First-principles data

| Formula | Symmetry | Case | Theory | Remark | Result | measured |
|---|---|---|---|---|---|---|
| MnCo4Ni3 | P-4m2 | -1% uniaxial strain along [001] | SevenNet-l3i5 (machine-learned potential) | - | V/N 11.1 Å3/atom | - |
| orthorhombic O6Sc2SrTi | Imm2 | - | MACE-MPA-0+D3(BJ) (machine-learned potential) | - | compression modulus 118 GPa | - |
| monoclinic NbS8Sn2W | Cm | +3% strain applied along the [100] axis | PBE+D3(BJ) | - | calculated VBM–CBM gap 0.00 eV | - |
| orthorhombic K2S3 | Cmc21 | +3% equibiaxial strain in (001) | PBEsol | - | unit-cell edge length a 7.379 Å; b-axis length 10.30 Å; c 7.148 Å; mass density 2.132 g cm⁻³; average nearest-neighbor distance 2.517 Å; shortest K–neighbor distance in the first coordination shell 3.137 Å | K2S3 (Cmc21): a = 7.309, b = 9.914, c = 7.473 Å (diffraction, on the paper's own axes); unstrained K2S3 (Cmc21): density 2.102 g/cm³ |
| orthorhombic ordered Ge0.375Si0.625 | Pmm2 | - | r²SCAN | - | V/N 21.1 Å3/atom | - |
| trigonal MoN3Zr2 | P-3m1 | - | SevenNet-0 (machine-learned potential) | - | ΔE_f -1.16 eV/atom | - |
| spinel MgO4Rh2 | Fd-3m | - | PBE | - | ΔE_f -1.39 eV/atom | - |
| tetragonal O5VW | I4mm | - | PET-OMat-S (machine-learned potential) | without LO-TO splitting | highest-frequency Γ mode without LO–TO splitting 966 cm^-1 | - |
| hexagonal NZr | P63/mmc | - | r²SCAN | - | wavenumber of the lowest-lying optical phonon at the Brillouin zone centre (negative if imaginary) 177.8 cm^-1 | - |
| orthorhombic Ge3Si2Sn | Imm2 | uniaxial strain ∥ [001]: +1%, transverse dimensions constant | PBEsol | - | wavenumber of the lowest-lying optical phonon at the Brillouin zone centre (negative if imaginary) 62.36 cm^-1 | - |
| AlBSb2 | R3m | +1.5% biaxial strain in the (0001) plane | r²SCAN | - | unit-cell edge length a 4.095 Å; c 20.18 Å; mass density 4.782 g cm⁻³; average nearest-neighbor distance 2.411 Å; shortest B–neighbor distance in the first coordination shell 2.296 Å; longest B–neighbour distance in the first coordination sphere 2.467 Å | - |
| hexagonal ordered Ta0.5Nb0.5C | P-6 | - | PBE | - | V/N 12.2 Å3/atom | - |